Q: What does PBE+D3(BJ) give for a two-dimensional structure of BiSbSTe2 (remark: doubtful)?
A: The electron affinity (EA) is 4.8 eV.

Task: estimate the TPSS result for Sn4S2SeTe [Pm] (remark: doubtful: it includes the strain energy of another functional's geometry).
Answer: formation enthalpy -0.4 eV atom⁻¹

Q: What does optB86b-vdW give for MnCoAs [F-43m] (remark: doubtful: it includes the strain energy of another functional's geometry)?
A: The formation enthalpy is -0.2 eV atom⁻¹.

Task: estimate the GGA-PBE result for ZrTiSiGe [Pm].
Answer: formation enthalpy -0.8 eV atom⁻¹

Task: estimate the PBE+D3 result for a two-dimensional structure of ordered GaTe0.5Se0.5 (two monolayers stacked with a 180° twist, selenium over hollow sites) (remark: doubtful).
Answer: electron affinity (EA) 3.7 eV

Task: estimate the HSE06@PBE result for a sheet of In2SeS (remark: doubtful).
Answer: electron affinity (EA) 4.3 eV

Q: What does GGA-PBE give for Ni4SbPAs2 [Pmm2] (superlattice with a 1 + 1 repeat)?
A: The electronic DOS in a window of about ±0.4 eV centered on the Fermi energy is 0.552 states/eV per atom.

When AlAs (zincblende, F-43m) is measured, the bulk modulus is 77 GPa.
Q: What does rev-vdW-DF2 give for wurtzite AlAs [P63mc]?
A: The K0 is 68 GPa.

Q: What does rev-vdW-DF2 give for MoWTe2Se2 [P3m1] (superlattice with a 2 + 2 repeat)?
A: The average volume per atom is 23 Å^3/atom.

Task: estimate the PET-OMat-S+D3(BJ) (machine-learned potential) result for a two-dimensional structure of GeSSe.
Answer: formation enthalpy -0.2 eV atom⁻¹

Task: estimate the AM05 result for CoNiTe4 [P-3m1] (superlattice with a 1 + 1 repeat).
Answer: K0 60 GPa

Task: estimate the GGA-PBEsol result for Mg3AsP [P-3m1] (2 + 2 superlattice).
Answer: formation enthalpy -0.6 eV atom⁻¹

Measurements on HfCo2 (Fd-3m) find a volume of 13.68 Å³/atom (diffraction).
Task: estimate the TPSS result for HfCo2 [Fd-3m].
Answer: average volume per atom 13 Å^3/atom

Task: estimate the SevenNet-l3i5 (machine-learned potential) result for Co3Ni [Imm2].
Answer: formation enthalpy 0.0 eV atom⁻¹

Q: What does LDA give for Co2AgZn [C2/m]?
A: The electronic DOS in a window of about ±0.4 eV centered on the Fermi energy is 1.129 states/eV per atom, the spin polarisation in the vicinity of the Fermi level is -54.94 % and the maximum site-projected spin moment is 1.306 μ_B.

Task: estimate the GGA-PBE result for Sc2CdHgIn2C4 [P-4m2] (superlattice with a 1 + 1 repeat).
Answer: formation enthalpy 0.8 eV atom⁻¹

Task: estimate the LDA result for LaYSc2O6 [P-3m1] (superlattice with a 1 + 1 repeat).
Answer: CBM effective mass 0.96 m_0

Q: What does WC give for Cu3Ga [P63/mmc]?
A: The calculated E_gap is 0.0 eV.

Q: What does HSE06 give for a sheet of MoSeTe?
A: The calculated smallest valence-to-conduction band gap at the same k-point is 1.929 eV.

Task: estimate the HSE06 result for a sheet of Bi2Te2Se.
Answer: calculated E_gap 1.4 eV

Task: estimate the PBE+D3(BJ) result for NbMoSe2S2 [Cm] (1 + 1 superlattice).
Answer: calculated E_gap 0.0 eV

Q: What does SCAN give for SnPbSi4Ge6 [Pmm2] (superlattice with a 2 + 2 repeat) (remark: doubtful: the gap is so narrow that the bands may be crossed or inverted)?
A: The calculated E_gap is 0.1 eV.

Experiment gives TaC (cubic, Fm-3m) a density of 14.4 g/cm³ (theoretical).
Task: estimate the GGA-PBE result for WC-type TaC.
Answer: D_calc 13.77 g/cc, average nearest-neighbor distance ⟨dNN⟩ 2.276 Å, cell length a 3.055 Å, c-axis lattice parameter 2.878 Å and mean bond length at the C site for 6-fold coordination 2.276 Å

Q: What does Stillinger-Weber (force field) give for ordered ZnSe0.5S0.5 [P3m1] (superlattice with a 4 + 4 repeat)?
A: The average volume per atom is 21 Å^3/atom.